{"formula": "C2CaNiO6", "sg": "No. 148", "xc": "PBE+U", "formation energy [eV/atom]": -2.18}
{"formula": "AlB4N5", "sg": "R3m", "xc": "DFT (PBEsol)", "lowest optical phonon at the zone centre (negative if imaginary) [cm⁻¹]": 173.5}
{"formula": "ordered InSe0.25S0.75", "sg": "No. 164", "case": "-1% biaxial strain in the (0001) plane", "xc": "PBE+D3(BJ)", "hole mass (harmonic mean over directions) [m_e]": 0.260, "energy relative to the unstrained cell [meV/atom]": 1.532, "mean in-plane stress, positive in tension [GPa]": -0.890}
{"formula": "InN8Sc6Y", "sg": "No. 12", "xc": "DFT (PBE)", "formation energy [eV/atom]": -1.57}
{"formula": "H2HfO6W", "sg": "No. 148", "xc": "PET-MAD-S 1.6 (machine-learned potential)", "volume [Å³/atom]": 9.0}
{"formula": "Mo6PbS4Se4", "sg": "No. 2", "case": "-0.5% biaxial strain in the (001) plane", "xc": "DFT (PBE)", "remark": "doubtful: the average over energy may be far from the value at the Fermi level itself, and can even change the other way", "density of states within about 0.4 eV of the Fermi level [states/eV per atom]": 0.468}
{"formula": "ordered W0.5Mo0.5N", "sg": "No. 164", "xc": "DFT (PBE)", "density of states within about 0.2 eV of the Fermi level [states/eV per atom]": 0.451, "mean Fermi velocity [10⁵ m/s]": 7.241}
{"formula": "O8Ti3V", "sg": "No. 65", "case": "-1.2% biaxial strain in the (001) plane", "xc": "TPSS", "net magnetic moment [μB/atom]": 0.08}
{"formula": "AsO6Sr2V", "sg": "No. 123", "xc": "MACE-MPA-0 (machine-learned potential)", "bulk modulus [GPa]": 142}
{"formula": "silver orthothioarsenite", "sg": "No. 161", "case": "+3% uniaxial strain along [0001], other dimensions held", "xc": "DFT (PBEsol)", "mean electron effective mass [m_e]": 0.45}
{"formula": "AlIn3N7Sc3", "sg": "No. 8", "xc": "MACE-MPA-0 (machine-learned potential)", "shear modulus (Hill average) [GPa]": 107.1, "Young's modulus (Hill average) [GPa]": 268.3, "Poisson's ratio (Hill average)": 0.253, "longitudinal speed of sound in a polycrystal [km/s]": 7.276, "transverse speed of sound in a polycrystal [km/s]": 4.186, "elastic Debye temperature [K]": 609.2}
{"formula": "Cl3ILiNa3", "sg": "No. 160", "case": "+1% biaxial strain in the (0001) plane", "xc": "DFT (PBEsol)", "mean electron effective mass [m_e]": 0.38}
{"formula": "AlIn2Sb3", "sg": "No. 156", "case": "-2% uniaxial strain along [11-20]", "xc": "DFT-LDA", "energy relative to the unstrained cell [meV/atom]": 3.055, "uniaxial stress, positive in tension [GPa]": -1.419}
{"formula": "high quartz (silicon(IV) oxide)", "case": "-1.5% biaxial strain in the (0001) plane", "experiment": "unstrained SiO2 (P42/mnm): optical gap = 8.75 eV (single crystal, 290 K, optical absorption threshold)", "xc": "r2SCAN+rVV10", "calculated smallest direct gap [eV]": 6.211}
{"formula": "Pb2ZrHfO6", "sg": "P4mm", "xc": "DFT (PBEsol)", "density [g/cm³]": 9.115, "mean distance to the nearest neighbour [Å]": 2.134, "lattice constant a [Å]": 4.107, "lattice constant c [Å]": 8.425, "mean distance from the Hf site to its 6 nearest neighbours [Å]": 2.077}
{"formula": "ordered Si0.125Ge0.875", "sg": "No. 25", "case": "-1% biaxial strain in the (100) plane", "xc": "CHGNet 0.3.0 (machine-learned potential)", "energy relative to the unstrained cell [meV/atom]": 0.349, "mean in-plane stress, positive in tension [GPa]": -0.182}